When Ti<sub>Y</sub> (9-fold site) in Y<sub>2</sub>I<sub>3</sub> [C2/m] (substitution level 1/12) is calculated with HISS, the calculated largest energy gap near the Fermi level is 0.841 eV, the calculated occupied-unoccupied gap is 0.841 eV, the net μ<sub>spin</sub> per cell is 1 μ_B and the maximum spin magnetic moment on a single atom is 1.833 μ_B. When Cs3ClBr2 [P-3m1] is calculated with evGW0@r²SCAN, the calculated largest energy gap near the Fermi level is 7.347 eV and the calculated occupied-unoccupied gap is 7.347 eV. When a neutral Au vacancy in CsAgAu2Se2 [C2/m] (36-atom cell) is calculated with r²SCAN+D3(BJ) (remark: doubtful: a missing or small moment may come from starting with too little spin, or none), the calculated largest energy gap near the Fermi level is 2.010 eV. When Cd<sub>4</sub>Hg<sub>2</sub>Se<sub>5</sub>Te [Cm] is calculated with GW (G0W0 from r²SCAN), the calculated largest energy gap near the Fermi level is 0.435 eV and the calculated occupied-unoccupied gap is 0.435 eV. We ran hybrid DFT (HSE06) on N<sub>i</sub><sup>0</sup> in Mg<sub>3</sub>HfTi<sub>2</sub>N<sub>6</sub> [C2/m] (calculated in a cell of 48 atoms) and found that its calculated largest energy gap near the Fermi level is 1.179 eV, its calculated occupied-unoccupied gap is 1.179 eV, its net μ<sub>spin</sub> per cell is 1 μ_B and its maximum spin magnetic moment on a single atom is 0.345 μ_B. We ran LDA+U on CuAsO<sub>4</sub> [C2/c] and found that its calculated largest energy gap near the Fermi level is 2.444 eV and its calculated occupied-unoccupied gap is 0.945 eV. When I<sub>Se</sub> in SrLaAgSSe<sub>2</sub> [Cmcm] (substitution level 1/12) is calculated with r²SCAN+rVV10, the calculated largest energy gap near the Fermi level is 1.867 eV and the calculated occupied-unoccupied gap is 0.000 eV. We ran hybrid DFT (HSE06) on IrAsTe [P2<sub>1</sub>/c] and found that its calculated largest energy gap near the Fermi level is 0.750 eV and its calculated occupied-unoccupied gap is 0.750 eV. When chalcopyrite AgGaSe<sub>2</sub> is calculated with PBEsol+U, the calculated largest energy gap near the Fermi level is 0.232 eV and the calculated occupied-unoccupied gap is 0.232 eV. Experiment gives it a band gap of 1.83 eV. When Pt<sub>Ni</sub> in NbNi<sub>3</sub>Se<sub>4</sub> [P-43m] (substitution level 1/12) is calculated with r²SCAN0, the calculated largest energy gap near the Fermi level is 1.508 eV, the calculated occupied-unoccupied gap is 1.508 eV, the net μ<sub>spin</sub> per cell is 12 μ_B and the maximum spin magnetic moment on a single atom is 1.485 μ_B. We ran DFT (r2SCAN) on Cl<sub>Se</sub> (site 2 of 2) in ordered PbS<sub>0.125</sub>Se<sub>0.75</sub>Te<sub>0.125</sub> [Cmmm] (substitution level 1/12) and found that its calculated largest energy gap near the Fermi level is 0.676 eV and its calculated occupied-unoccupied gap is 0.000 eV. We ran DFT (r2SCAN) on zinc incorporated on the boron sublattice in InAl₂BP₄ [Amm2] (1 in 4) and found that its calculated largest energy gap near the Fermi level is 1.162 eV and its calculated occupied-unoccupied gap is 0.000 eV. When Nb<sub>i</sub><sup>0</sup> in NbSeBr<sub>3</sub> [P2/c] (calculated in a cell of 40 atoms) is calculated with rVV10 (remark: doubtful), the calculated largest energy gap near the Fermi level is 0.203 eV. We ran DFT (r2SCAN) on Lu substituting for Ba in tetragonal BaTiO3 [P4mm] (1 in 8) and found that its calculated largest energy gap near the Fermi level is 2.502 eV and its calculated occupied-unoccupied gap is 0.000 eV. Measurements on BaTiO3 (P4mm) find a band gap of 3.3 eV (n-type). When B<sub>3</sub>P<sub>2</sub>Sb [Imm2] is calculated with hybrid DFT (HSE06), the calculated largest energy gap near the Fermi level is 1.181 eV and the calculated occupied-unoccupied gap is 1.181 eV. We ran DFT (PBEsol) on Sn<sub>Ca</sub> in K2NiF4-type Ca<sub>2</sub>SiO<sub>4</sub> (substitution level 1/10) and found that its calculated largest energy gap near the Fermi level is 3.462 eV and its calculated occupied-unoccupied gap is 3.462 eV. We ran hybrid DFT (HSE06) on Br substituting for F (site 1 of 2) in AgBF4 [Cmcm] (1 in 24) and found that its calculated largest energy gap near the Fermi level is 4.558 eV and its calculated occupied-unoccupied gap is 4.558 eV. When Sn<sub>Ge</sub> in GeSi<sub>6</sub> [R-3m] (substitution level 1/8) is calculated with hybrid DFT (HSE06), the calculated largest energy gap near the Fermi level is 1.031 eV and the calculated occupied-unoccupied gap is 1.031 eV. We ran hybrid DFT (HSE06) on B<sub>Al</sub> in calcium titanate-type MgAl<sub>2</sub>O<sub>4</sub> (substitution level 1/12) and found that its calculated largest energy gap near the Fermi level is 6.610 eV and its calculated occupied-unoccupied gap is 6.610 eV. We ran hybrid DFT (HSE06) on As<sub>Sb</sub> (8-fold site) in NaInSb [P1] (substitution level 1/12) and found that its calculated largest energy gap near the Fermi level is 0.283 eV and its calculated occupied-unoccupied gap is 0.283 eV. We ran DD-r²SCANH on AgMnBr3 [No. 12] and found that its calculated largest energy gap near the Fermi level is 4.053 eV, its calculated occupied-unoccupied gap is 4.053 eV and its maximum spin magnetic moment on a single atom is 4.580 μ_B. We ran r²SCAN+D3(BJ)-ATM on BaVO3Cl [Pnma] and found that its calculated largest energy gap near the Fermi level is 2.695 eV and its calculated occupied-unoccupied gap is 2.695 eV. We ran hybrid DFT (HSE06) on ordered Rb<sub>0.5</sub>K<sub>0.5</sub>FeSe<sub>2</sub> [C2] and found that its calculated largest energy gap near the Fermi level is 2.097 eV, its calculated occupied-unoccupied gap is 2.097 eV and its maximum spin magnetic moment on a single atom is 3.730 μ_B. We ran hybrid DFT (HSE06) on N substituting for O in SrIn2O4 [Fd-3m] (1 in 16) and found that its calculated largest energy gap near the Fermi level is 2.263 eV, its calculated occupied-unoccupied gap is 2.263 eV, its net μ<sub>spin</sub> per cell is 1 μ_B and its maximum spin magnetic moment on a single atom is 0.574 μ_B. Measurements on undoped SrIn2O4 (tunnel structure, Pnma) find a band gap of 3.6 eV. When V<sub>Ga</sub><sup>0</sup> (site 1 of 3) in Ga<sub>7</sub>N<sub>3</sub>As<sub>4</sub> [R3] (calculated in a cell of 42 atoms) is calculated with M08-HX, the calculated largest energy gap near the Fermi level is 1.111 eV and the calculated occupied-unoccupied gap is 0.000 eV. When Sb<sub>Sn</sub> in MgTl<sub>2</sub>SnS<sub>4</sub> [I-42m] (substitution level 1/4) is calculated with r²SCAN+rVV10, the calculated largest energy gap near the Fermi level is 0.454 eV and the calculated occupied-unoccupied gap is 0.291 eV. When Ru<sub>Nb</sub> in fergusonite LaNbO<sub>4</sub> (substitution level 1/4) is calculated with hybrid DFT (HSE06) (remark: doubtful), the calculated largest energy gap near the Fermi level is 1.854 eV. In experiments on undoped LaNbO4 (monoclinic fergusonite, C2/c), the band gap is 4.35 eV (powder, UV-vis diffuse reflectance). We ran HSE06+D3(BJ) on Sn substituting for Bi (site 2 of 2) in Ag2Bi2O2SSe [P4mm] (1 in 8) and found that its calculated largest energy gap near the Fermi level is 0.501 eV and its calculated occupied-unoccupied gap is 0.000 eV. When Zn<sub>Mg</sub><sup>0</sup> in ordered Mg<sub>0.25</sub>Cd<sub>0.25</sub>Zn<sub>0.5</sub>O [P-42m] (calculated in a cell of 32 atoms) is calculated with AM05+U, the calculated largest energy gap near the Fermi level is 1.216 eV and the calculated occupied-unoccupied gap is 1.216 eV. We ran hybrid DFT (HSE06) on Ba<sub>3</sub>FeO<sub>4</sub> [R-3c] and found that its calculated largest energy gap near the Fermi level is 3.261 eV, its calculated occupied-unoccupied gap is 3.261 eV and its maximum spin magnetic moment on a single atom is 3.506 μ_B. When Ag<sub>Au</sub> in HfAuIn [F-43m] (substitution level 1/16) is calculated with HISS, the calculated largest energy gap near the Fermi level is 0.557 eV and the calculated occupied-unoccupied gap is 0.557 eV. We ran MN12-SX on Ge substituting for Si (site 2 of 2) in PdSi3P4 [I-42m] (1 in 12) and found that its calculated largest energy gap near the Fermi level is 0.951 eV and its calculated occupied-unoccupied gap is 0.951 eV.